Within DFT-PBEsol, CrB-type zirconium monosilicide(0 1 0) (10.0 Å film) is found to have a calculated band gap of 0.0 eV. In the lab, bulk ZrSi (B27, Pnma) shows a band gap of 0 eV (metallic, no gap).

Within HSE03, ZrGe$_{2}$O$_{6}$ [C222, no. 21] is found to have a calculated band gap of 5.6 eV.

Within HSE06@PBE, GeSnO4 [C2] is found to have a calculated band gap of 4.1 eV.

Ru$_{2}$GeSi(0 0 1) [P2$_{1}$, no. 4] (9.6 Å film) was studied in DFT-PBE, where its calculated band gap equals 0.0 eV. Experiment gives bulk RuSi0.5Ge0.5 (alloy, P213) a band gap of 0.2 eV (electrical transport).

A slab model of the (110) surface of CdSe (cadmium selenide) (about 9 Å thick, with Te for the outermost Se) was studied in HSE06@PBE, where its calculated band gap equals 1.9 eV.

HfZrO$_{4}$ (HZO) [C2/m, no. 12] was studied in LDA (VWN), where its calculated band gap equals 4.0 eV.

A slab model of the (100) surface of IrRh$_{5}$ (about 13 Å thick ({111} on the underlying cubic axes), with Pt for the outermost Rh) was studied in DFT-PBEsol, where its calculated band gap equals 0.0 eV.

Pb$_{2}$SSe(1 0 0) [P4/nmm, no. 129] (4.3 Å film) was studied in DFT-PBEsol, where its calculated band gap equals 1.6 eV. Experiment gives bulk PbS0.5Se0.5 (alloy, Fm-3m) a band gap of 0.33 eV (300 K).

Within DFT-PBEsol, Sr$_{2}$ZrTiO$_{6}$ [Amm2, no. 38] is found to have a calculated band gap of 2.8 eV.

SnGeSi$_{22}$ [P1, no. 1] was studied in DFT-PBEsol, where its calculated band gap equals 0.4 eV.

A 2D form of BiInSe$_{3}$ [R3m, no. 160] (3 layers) was studied in HSE06@PBE, where its calculated band gap equals 0.9 eV. In the lab, BiInSe3 (alloy, R-3m) shows a band gap of 0.85 eV (film, optical).

Within HSE06+D3(BJ), In$_{2}$GaAs$_{3}$(11$\bar{2}$0) [P3m1, no. 156] (8.4 Å film) is found to have a calculated band gap of 1.6 eV.

A sheet of In3Se2S [Cm] (2 layers) was studied in PBEsol+D3, where its calculated band gap equals 1.2 eV.

Within r2SCAN+rVV10, the (11-20) surface of TaPbS2 [P63/mmc] (6.6 Å film) is found to have a calculated band gap of 0.0 eV. As measured, bulk TaPbS2 (P63/mmc) has a band gap of 0 eV (a metal, no gap).

Within PBE0@PBE, GeSiO$_{4}$ [I4$_{1}$md, no. 109] is found to have a calculated band gap of 5.8 eV.

Within DFT-PBE, ScVGe$_{4}$(1 1 0) [F222, no. 22] (8.8 Å film) is found to have a calculated band gap of 0.0 eV.

A 2D form of TaWSe$_{4}$ [Cm, no. 8] (2 layers) was studied in r2SCAN+rVV10, where its calculated band gap equals 0.0 eV.

A slab model of the (001) surface of YN (yttrium nitride) (about 15 Å thick, with Ti for the outermost Y) was studied in DFT-PBEsol, where its calculated band gap equals 0.0 eV.

Within r2SCAN+rVV10, In2SeS [Cm] is found to have a calculated band gap of 1.0 eV.

Within DFT (LDA), InGaO$_{3}$ [Pna2$_{1}$, no. 33] is found to have a calculated band gap of 1.3 eV. In the lab, InGaO3 (β-Ga2O3 type, C2/m) shows a band gap of 3.3 eV (approximate).

A (1 0 0)-oriented surface of CeO$_{2}$ (ceria) [I4$_{1}$/amd, no. 141] (6.4 Å film) was studied in DFT (LDA), where its calculated band gap equals 1.7 eV. When bulk CeO2 (fluorite, Fm-3m) is measured, the band gap is 3.23 eV (diffuse reflectance).

Ga$_{2}$AlAs$_{3}$(11$\bar{2}$0) [P3m1, no. 156] (6.0 Å film) was studied in DFT-HSE06, where its calculated band gap equals 0.8 eV.

Ge3SiO8 [P2/m] was studied in mBJ, where its calculated band gap equals 4.0 eV.

Within PBE0+D3(BJ), wurtzite silver bromide(11$\bar{2}$0) (4.4 Å film) is found to have a calculated band gap of 4.1 eV. In the lab, bulk AgBr (Fm-3m) shows a band gap of 2.5 eV (powder, UV-vis diffuse reflectance).